{"formula": "cubic tin telluride", "xc": "LDA", "volume [Å³/atom]": 30.8, "experimental value": "volume 31.11 Å³/atom (diffraction)"}
{"formula": "Co₂NiSi₆", "sg": "P3̄m1, no. 164", "xc": "PBEsol", "remark": "doubtful: it includes the strain energy of another functional's geometry", "formation energy [eV/atom]": -0.53}
{"formula": "NiAl (nickel monoaluminide)", "sg": "Pmmn, no. 59", "xc": "PBE", "density of states within about 0.2 eV of the Fermi level [states/eV per atom]": 0.634, "mean Fermi velocity [10⁵ m/s]": 4.456}
{"formula": "AuCu3-type LuPt₃", "xc": "rSCAN", "density of states within about 0.2 eV of the Fermi level [states/eV per atom]": 0.650, "mean Fermi velocity [10⁵ m/s]": 4.173}
{"formula": "Heusler AuCuZn₂", "case": "under uniaxial strain of -1% in the [111] direction", "xc": "PBE", "volume [Å³/atom]": 14.6, "experimental value": "unstrained AuCuZn2 (Fm-3m): volume 14.38 Å³/atom (diffraction)"}
{"formula": "MnI₂ (manganese(II) iodide)", "case": "atomically thin sheet", "xc": "PBE", "remark": "doubtful", "electron effective mass [m_e]": 0.94}
{"formula": "C14 Be₂Cr", "case": "(101̄0) in-plane biaxial strain of -2.4%, no out-of-plane cell relaxation", "xc": "PBE", "remark": "doubtful", "mean distance to the nearest neighbour [Å]": 2.162, "shortest distance from Cr to its first shell of neighbours [Å]": 2.412, "longest distance from Cr to its first shell of neighbours [Å]": 2.595}
{"formula": "Sr₂HfRuO₆", "sg": "P4/mcc, no. 124", "xc": "PBE", "calculated band gap [eV]": 0.00}